DFT results

AMSET without the carriers' screening of phonons (r2SCAN's bands fitted to HSE06's, with spin-orbit coupling) gives Ag2MgSe4Sn (Pc, monoclinic) (temperature: 300, bands: hse06, carriers: holes, doping: 19) a μp at 300 K from AMSET of 22 cm²/(V s), an AMSET hole mobility along the second-best axis at 300 K of 16 cm²/(V s), a polar optical phonon (POP) fraction of intrinsic hole scattering at 300 K of 93 %, a Fröhlich scattering rate for holes in the pristine material at 300 K of 78.5 per ps, an AMSET-calculated mobility at 300 K for a hole concentration of 10¹⁹ cm⁻³ of 15 cm²/(V s) and an AMSET electrical conductivity at 300 K for a hole concentration of 10¹⁹ cm⁻³ of 24 S/cm. AMSET without the carriers' screening of phonons (r2SCAN's bands fitted to HSE06's, with spin-orbit coupling) predicts that TlBiTe2 (thallium bismuth telluride) (R3m, rhombohedral) (temperature: 300, bands: hse06, carriers: holes, doping: 19) has a μp at 300 K from AMSET of 696 cm²/(V s), an AMSET hole mobility along the second-best axis at 300 K of 915 cm²/(V s), a polar optical phonon (POP) fraction of intrinsic hole scattering at 300 K of 96 %, a Fröhlich scattering rate for holes in the pristine material at 300 K of 24.6 per ps, an AMSET-calculated mobility at 300 K for a hole concentration of 10¹⁹ cm⁻³ of 151 cm²/(V s) and an AMSET electrical conductivity at 300 K for a hole concentration of 10¹⁹ cm⁻³ of 242 S/cm. AMSET (r2SCAN's bands fitted to HSE06's, with spin-orbit coupling) predicts that Br5Ca4Sb (P2/m, monoclinic) has a μp at 300 K from AMSET of 10 cm²/(V s), a thermoelectric power from AMSET for 10¹⁹ holes/cm³ at 300 K of 361 uV/K, an AMSET hole mobility along the second-best axis at 300 K of 2 cm²/(V s), a Fröhlich scattering rate for holes in the pristine material at 300 K of 252.5 per ps, a polar optical phonon (POP) fraction of intrinsic hole scattering at 300 K of 92 % and an AMSET electrical conductivity at 300 K for a hole concentration of 10¹⁹ cm⁻³ of 22 S/cm. AMSET without the carriers' screening of phonons (r2SCAN's bands fitted to HSE06's, with spin-orbit coupling) predicts that half-Heusler BiPdSc (temperature: 300, bands: hse06, carriers: holes, doping: 19) has a μp at 300 K from AMSET of 635 cm²/(V s), an AMSET hole mobility along the second-best axis at 300 K of 635 cm²/(V s), a polar optical phonon (POP) fraction of intrinsic hole scattering at 300 K of 87 %, a Fröhlich scattering rate for holes in the pristine material at 300 K of 6.8 per ps, an AMSET-calculated mobility at 300 K for a hole concentration of 10¹⁹ cm⁻³ of 338 cm²/(V s) and an AMSET electrical conductivity at 300 K for a hole concentration of 10¹⁹ cm⁻³ of 542 S/cm. AMSET without the carriers' screening of phonons (r2SCAN's bands fitted to HSE06's, with spin-orbit coupling) predicts that AlCOSc (R-3m, rhombohedral) (temperature: 300, bands: hse06, carriers: holes, doping: 19) has a μp at 300 K from AMSET of 124 cm²/(V s), an AMSET hole mobility along the second-best axis at 300 K of 186 cm²/(V s), a polar optical phonon (POP) fraction of intrinsic hole scattering at 300 K of 69 %, a Fröhlich scattering rate for holes in the pristine material at 300 K of 17.1 per ps, an AMSET-calculated mobility at 300 K for a hole concentration of 10¹⁹ cm⁻³ of 73 cm²/(V s) and an AMSET electrical conductivity at 300 K for a hole concentration of 10¹⁹ cm⁻³ of 117 S/cm. AMSET without the carriers' screening of phonons (r2SCAN's bands fitted to HSE06's, with spin-orbit coupling) gives half-Heusler NiSbSc (F-43m, cubic) (temperature: 300, bands: hse06, carriers: holes, doping: 19) a μp at 300 K from AMSET of 403 cm²/(V s), an AMSET hole mobility along the second-best axis at 300 K of 403 cm²/(V s), a polar optical phonon (POP) fraction of intrinsic hole scattering at 300 K of 94 %, a Fröhlich scattering rate for holes in the pristine material at 300 K of 10.8 per ps, an AMSET-calculated mobility at 300 K for a hole concentration of 10¹⁹ cm⁻³ of 204 cm²/(V s) and an AMSET electrical conductivity at 300 K for a hole concentration of 10¹⁹ cm⁻³ of 327 S/cm. As measured, NiSbSc (F-43m) has a hole mobility of 24 cm²/(V s) (polycrystal, 295 K, Hall mobility, Hall effect). AMSET without the carriers' screening of phonons (r2SCAN's bands fitted to HSE06's, with spin-orbit coupling) predicts that GePtTe (P213, cubic) (temperature: 300, bands: hse06, carriers: holes, doping: 19) has a μp at 300 K from AMSET of 1059 cm²/(V s), an AMSET hole mobility along the second-best axis at 300 K of 1059 cm²/(V s), a polar optical phonon (POP) fraction of intrinsic hole scattering at 300 K of 88 %, a Fröhlich scattering rate for holes in the pristine material at 300 K of 6.7 per ps, an AMSET-calculated mobility at 300 K for a hole concentration of 10¹⁹ cm⁻³ of 667 cm²/(V s) and an AMSET electrical conductivity at 300 K for a hole concentration of 10¹⁹ cm⁻³ of 1068 S/cm. AMSET (r2SCAN's bands fitted to HSE06's, with spin-orbit coupling) predicts that BePo (beryllium polonide) (P63mc, hexagonal) (temperature: 300, bands: hse06, carriers: holes, doping: 19) has a μp at 300 K from AMSET of 1289 cm²/(V s), an AMSET hole mobility along the second-best axis at 300 K of 1726 cm²/(V s), a polar optical phonon (POP) fraction of intrinsic hole scattering at 300 K of 73 %, a Fröhlich scattering rate for holes in the pristine material at 300 K of 4.3 per ps, an AMSET-calculated mobility at 300 K for a hole concentration of 10¹⁹ cm⁻³ of 226 cm²/(V s) and an AMSET electrical conductivity at 300 K for a hole concentration of 10¹⁹ cm⁻³ of 362 S/cm. AMSET without the carriers' screening of phonons (r2SCAN's bands fitted to HSE06's, with spin-orbit coupling) gives Au3Bi2Pt2Sc5Sn3 (Imm2, orthorhombic) (temperature: 300, bands: hse06, carriers: holes, doping: 19) a μp at 300 K from AMSET of 634 cm²/(V s), an AMSET hole mobility along the second-best axis at 300 K of 623 cm²/(V s), a polar optical phonon (POP) fraction of intrinsic hole scattering at 300 K of 91 %, a Fröhlich scattering rate for holes in the pristine material at 300 K of 6.6 per ps, an AMSET-calculated mobility at 300 K for a hole concentration of 10¹⁹ cm⁻³ of 300 cm²/(V s) and an AMSET electrical conductivity at 300 K for a hole concentration of 10¹⁹ cm⁻³ of 481 S/cm. AMSET without the carriers' screening of phonons (r2SCAN's bands fitted to HSE06's, with spin-orbit coupling) predicts that half-Heusler CoSnV (temperature: 300, bands: hse06, carriers: holes, doping: 19) has a μp at 300 K from AMSET of 33 cm²/(V s), an AMSET hole mobility along the second-best axis at 300 K of 33 cm²/(V s), a polar optical phonon (POP) fraction of intrinsic hole scattering at 300 K of 64 %, a Fröhlich scattering rate for holes in the pristine material at 300 K of 21.6 per ps, an AMSET-calculated mobility at 300 K for a hole concentration of 10¹⁹ cm⁻³ of 29 cm²/(V s) and an AMSET electrical conductivity at 300 K for a hole concentration of 10¹⁹ cm⁻³ of 47 S/cm. AMSET (r2SCAN's bands fitted to HSE06's, without spin-orbit coupling) gives titanium dioxide-II (temperature: 300, bands: hse06, carriers: holes, doping: 19) a μp at 300 K from AMSET of 51 cm²/(V s), an AMSET hole mobility along the second-best axis at 300 K of 16 cm²/(V s), a polar optical phonon (POP) fraction of intrinsic hole scattering at 300 K of 92 %, a Fröhlich scattering rate for holes in the pristine material at 300 K of 24.1 per ps, an AMSET-calculated mobility at 300 K for a hole concentration of 10¹⁹ cm⁻³ of 49 cm²/(V s) and an AMSET electrical conductivity at 300 K for a hole concentration of 10¹⁹ cm⁻³ of 78 S/cm. AMSET without the carriers' screening of phonons (r2SCAN's bands fitted to HSE06's, with spin-orbit coupling) predicts that NaBaHgBi (F-43m) (temperature: 300, bands: hse06, carriers: holes, doping: 19) has a μp at 300 K from AMSET of 153 cm²/(V s), an AMSET hole mobility along the second-best axis at 300 K of 153 cm²/(V s), a Fröhlich scattering rate for holes in the pristine material at 300 K of 38.8 per ps, an AMSET-calculated mobility at 300 K for a hole concentration of 10¹⁹ cm⁻³ of 135 cm²/(V s), an AMSET electrical conductivity at 300 K for a hole concentration of 10¹⁹ cm⁻³ of 217 S/cm and a thermoelectric power from AMSET for 10¹⁹ holes/cm³ at 300 K of 362 uV/K. AMSET, without screening, in r2SCAN with spin-orbit coupling gives AgScSe2 (P-3m1) (temperature: 300, carriers: holes, doping: 19) a μp at 300 K from AMSET of 93 cm²/(V s), a thermoelectric power from AMSET for 10¹⁹ holes/cm³ at 300 K of 159 uV/K and a p-type PF_max (AMSET, 300 K) of 2.8 μW/(cm K²). AMSET without the carriers' screening of phonons (r2SCAN's bands fitted to HSE06's, with spin-orbit coupling) gives HgP2 (Pna21, orthorhombic) (temperature: 300, bands: hse06, carriers: holes, doping: 19) a μp at 300 K from AMSET of 83 cm²/(V s), an AMSET hole mobility along the second-best axis at 300 K of 97 cm²/(V s), a polar optical phonon (POP) fraction of intrinsic hole scattering at 300 K of 97 %, a Fröhlich scattering rate for holes in the pristine material at 300 K of 40.0 per ps, an AMSET-calculated mobility at 300 K for a hole concentration of 10¹⁹ cm⁻³ of 60 cm²/(V s) and an AMSET electrical conductivity at 300 K for a hole concentration of 10¹⁹ cm⁻³ of 96 S/cm. AMSET without the carriers' screening of phonons (r2SCAN's bands fitted to HSE06's, with spin-orbit coupling) predicts that Se2Te (P2/c, monoclinic) (temperature: 300, bands: hse06, carriers: holes, doping: 19) has a μp at 300 K from AMSET of 64 cm²/(V s), an AMSET hole mobility along the second-best axis at 300 K of 56 cm²/(V s), a polar optical phonon (POP) fraction of intrinsic hole scattering at 300 K of 89 %, a Fröhlich scattering rate for holes in the pristine material at 300 K of 38.6 per ps, an AMSET-calculated mobility at 300 K for a hole concentration of 10¹⁹ cm⁻³ of 40 cm²/(V s) and an AMSET electrical conductivity at 300 K for a hole concentration of 10¹⁹ cm⁻³ of 64 S/cm. AMSET without the carriers' screening of phonons (r2SCAN's bands fitted to HSE06's, with spin-orbit coupling) gives CaMgSn2Te4 (P4mm, tetragonal) (temperature: 300, bands: hse06, carriers: holes, doping: 19) a μp at 300 K from AMSET of 420 cm²/(V s), an AMSET hole mobility along the second-best axis at 300 K of 621 cm²/(V s), a polar optical phonon (POP) fraction of intrinsic hole scattering at 300 K of 95 %, a Fröhlich scattering rate for holes in the pristine material at 300 K of 40.7 per ps, an AMSET-calculated mobility at 300 K for a hole concentration of 10¹⁹ cm⁻³ of 388 cm²/(V s) and an AMSET electrical conductivity at 300 K for a hole concentration of 10¹⁹ cm⁻³ of 621 S/cm.